Calculated properties

| formula | space group | system | theory | remark | result | lab value |
|---|---|---|---|---|---|---|
| Ba3HfTi2O9 | No. 99 | - | PBE+U | - | effective mass of electrons 0.75 m₀ | - |
| InGa2As2Sb | Imm2 | - | PET-OMat-S (machine-learned potential) | - | minimum optical phonon frequency ω_min at the Γ point (imaginary modes negative) 49.40 cm^-1 | - |
| AuCd | Pnma | - | DFT (PBEsol) | doubtful | cell volume per atom 18.2 Å^3/atom | AuCd (Pm-3m): volume 18.30 Å³/atom (diffraction) |
| Al | Fm-3m | - | LAK | - | elastic stiffness coefficient c44 52.57 GPa | C44 28.2 GPa (fcc, single crystal) |
| W4GeC3 | P-43m | - | MACE-MPA-0 (machine-learned potential) | - | E_f 0.65 eV per atom | - |
| InB3N3Sb | No. 25 | - | PBE+D3(BJ) | - | maximum distance from In to its first-shell neighbors 2.250 Å | - |
| TaNb3N4 | No. 25 | - | PET-MAD-S 1.6 (machine-learned potential) | - | cell volume per atom 10.9 Å^3/atom | - |
| CrTaN2 | No. 166 | - | hybrid DFT (HSE06) | - | calculated bandgap energy 0.00 eV | - |
| SnSi4Ge5 | Cm | - | DFT (PBEsol) | - | cell volume per atom 22.6 Å^3/atom | - |
| IrOTe | No. 156 | - | WC | - | mean density of states in a window of roughly ±0.2 eV centred on EF 1.020 states/eV per atom; mean Fermi velocity ⟨vF⟩ 2.433 10⁵ m/s | - |
| VWP2Cl2 | No. 187 | - | PET-OMat-S (machine-learned potential) | doubtful: it includes the strain energy of another functional's geometry | E_f -0.04 eV per atom | - |
| MnFe2Co4Ni5 | No. 47 | 12 GPa | r2SCAN+rVV10 | - | mean density of states in a window of roughly ±0.4 eV centred on EF 0.656 states/eV per atom; spin polarization around the Fermi energy -50.93 %; maximum local spin moment 3.205 μB | - |
| Al2SeS | No. 186 | - | PBEsol+D3 | - | minimum optical phonon frequency ω_min at the Γ point (imaginary modes negative) 28.72 cm^-1 | - |
| WMoSe4 | - | two-dimensional (2D) nanosheet, uniaxially strained by +2.25% along a shortest lattice vector | revPBE | - | directionally averaged hole effective mass (harmonic mean) 0.518 m₀ | - |
| PbTeO3 (lead tellurite) | No. 11 | [010] axis strained uniaxially by -1% | DFT (PBEsol) | doubtful | effective mass of electrons 2.39 m₀ | - |
| La2GaAlS6 | No. 12 | - | MACE-MPA-0 (machine-learned potential) | - | minimum optical phonon frequency ω_min at the Γ point (imaginary modes negative) -34.68 cm^-1 | - |